First-principles data

At the r2SCAN level, NbMoS3Se in P3m1, #156 (at 1 GPa) shows a density of states within about 0.2 eV of the Fermi level of 0.436 states/eV per atom.

According to PBEsol, Co in Fm-3m has a density of states within about 0.2 eV of the Fermi level of 1.142 states/eV per atom, a mean Fermi velocity of 3.742 10⁵ m/s, a spin polarisation near the Fermi level of -73.82 %, a shear modulus (Hill average) of 113.8 GPa, a Young's modulus (Hill average) of 294.3 GPa and an elastic constant C11 of 326.2 GPa. Experimentally, it has a Young's modulus of 199.7 GPa (β (fcc), 298 K) and a C11 of 225 GPa (298 K). Experimentally, Co (P63/mmc) has a shear modulus of 80 GPa (298 K).